## Ti3ZrTe8 (R-3m), uniaxial [1-100] strain of -1%
PBEsol+DMFT results
computed bandgap energy: 0.00 eV

## CuAg2Mo2 (I4mm), uniaxial [001] strain of +0.8%
vdW-DF-cx results
cell volume per atom: 15.1 Å³ per atom

## Al3GaP3Sb (Cm)
LDA results
remark: doubtful: the gap is so narrow that the bands may be inverted
me*: 0.14 m_e

## SnCuLa3Se7 (P6_3)
RS-DDH results
computed minimum direct band gap: 2.226 eV

## Ti2AgZnGa2 (P-6m2), at 12 GPa
PBEsol results
computed bandgap energy: 0.00 eV

## ScHfN2 (P4/mmm)
LDA results
remark: doubtful: it includes the strain energy of another functional's geometry
formation energy per atom: -2.31 eV per atom

## Ti2Rh3Au (P2/m)
HISS results
computed bandgap energy: 0.00 eV

## β-vanadium(V) oxide (P2_1/m), +2.4% uniaxial deformation along [100], cell otherwise fixed
PET-MAD-S 1.6+D3(BJ) (machine-learned potential) results
remark: without LO-TO splitting
top zone-centre optical mode: 1059 1/cm
experiment: unstrained V2O5 (P21/m): highest zone-centre phonon 1017 cm⁻¹ (powder, Raman spectroscopy)

## AlN (aluminum nitride) (F-43m), +4.5% uniaxial deformation along [001], cell otherwise fixed
evGW@r2SCAN results
computed bandgap energy: 5.36 eV
experiment: unstrained AlN (zincblende, F-43m): band gap 5.4 eV (indirect)

## AlGaB2N4 (R3m)
r2SCAN results
lowest q = 0 optical phonon frequency ν_opt (minus sign if imaginary): 139.6 1/cm
average κL at 300 K: 20.69 W/m-K
κL (⊥ c, 300 K): 23.52 W/m-K
directionally averaged lattice thermal conductivity at 300 K without isotope scattering: 21.22 W/m-K

## In2Ag2TeSe3 (C2)
GW (G0W0 from HSE06) results
computed bandgap energy: 0.99 eV

## V4CN (P-3m1)
AM05 results
computed bandgap energy: 0.00 eV

## Zn4SSeTe2 (Cm), uniaxial [010] strain of -3%
r2SCAN results
lowest q = 0 optical phonon frequency ν_opt (minus sign if imaginary): 49.11 1/cm

## Al2ZrN2 (C2/m)
HSE06+D3(BJ) results
electronic density of states near the Fermi level (within about 0.4 eV): 0.205 states/eV per atom

## AlVO4 (aluminium vanadate) (P2/c)
HSE06 results
computed bandgap energy: 2.89 eV

## Al4InP5 (Imm2)
PBEsol results
lowest q = 0 optical phonon frequency ν_opt (minus sign if imaginary): 71.74 1/cm
average high-frequency dielectric constant: 8.775
average κL at 300 K: 24.18 W/m-K
directionally averaged lattice thermal conductivity at 300 K without isotope scattering: 24.21 W/m-K
directionally averaged long-wavelength refractive index: 2.962

## Ga3NP2 (C222), lattice fixed to that of Al3NP2
r2SCAN results
computed minimum direct band gap: 0.534 eV

## PdPtFeTa (I-4m2), (001) in-plane biaxial strain of -2%
PET-OMat-S (machine-learned potential) results
cell volume per atom: 14.6 Å³ per atom

## SnInNi2 (P6_3/mmc)
HSE06 results
cell volume per atom: 15.9 Å³ per atom

## ZnCu2SiTe4 (I-4)
r2SCAN results
lowest q = 0 optical phonon frequency ν_opt (minus sign if imaginary): 58.01 1/cm

## KNO2 (C2)
SevenNet-0+D3(BJ) (machine-learned potential) results
lowest q = 0 optical phonon frequency ν_opt (minus sign if imaginary): 97.73 1/cm

## RuNO2F6 (Cmmm), at 6 GPa
CHGNet 0.3.0+D3(BJ) (machine-learned potential) results
remark: without LO-TO splitting
top zone-centre optical mode: 2448 1/cm

## MgHgTe2 (Pmn21)
rSCAN results
me*: 0.10 m_e

## GaInS2Se (Cm), biaxially strained by +2.25% in the (001) plane, cell otherwise fixed
MACE-MPA-0 (machine-learned potential) results
remark: without LO-TO splitting
top zone-centre optical mode: 304 1/cm

## Zn8SO7 (P3m1)
PET-MAD-S 1.6 (machine-learned potential) results
average κL at 300 K: 19.78 W/m-K
κL (⊥ c, 300 K): 18.94 W/m-K
c-axis phonon thermal conductivity κph at T = 300 K: 21.46 W/m-K
directionally averaged lattice thermal conductivity at 300 K without isotope scattering: 21.34 W/m-K

## MoRh2Cu (I4/mmm)
optB88-vdW results
cell volume per atom: 14.1 Å³ per atom

## enargite-type copper thiophosphate, biaxially strained by +1.6% in the (001) plane, cell otherwise fixed
r2SCAN results
remark: without LO-TO splitting
top zone-centre optical mode: 479 1/cm
experiment: unstrained Cu3PS4 (Pmn21): highest zone-centre phonon 539 cm⁻¹ (298 K, A' mode, IR and Raman)

## ZnLi2Au (F-43m)
HSEsol results
cell volume per atom: 14.5 Å³ per atom

## Mg2NaCsAsP (Imm2)
r2SCAN results
directionally averaged hole effective mass (harmonic mean): 0.693 m_e
maximum zone-centre phonon frequency ω_max of the modelled cell: 370.1 1/cm
ΔH_mix relative to CsNaMg2P2 (P4mm) and CsNaMg2As2 (P4mm): 0.990 meV atom⁻¹

## Al3CuNiPdY3 (P-6)
PET-OMat-S (machine-learned potential) results
lowest q = 0 optical phonon frequency ν_opt (minus sign if imaginary): 99.24 1/cm

## CaTaVO6 (Cm)
PBEsol results
directionally averaged hole effective mass (harmonic mean): 5.250 m_e
maximum zone-centre phonon frequency ω_max of the modelled cell: 989.4 1/cm
G_Hill: 18.02 GPa
E_VRH: 43.13 GPa
Poisson's ratio (Hill): 0.197
longitudinal wave speed cL in a polycrystal: 3.365 km/s

## Ti2Ba3O7 (Fmm2), -2.25% uniaxial deformation along [010], cell otherwise fixed
HSE06 results
computed minimum direct band gap: 3.998 eV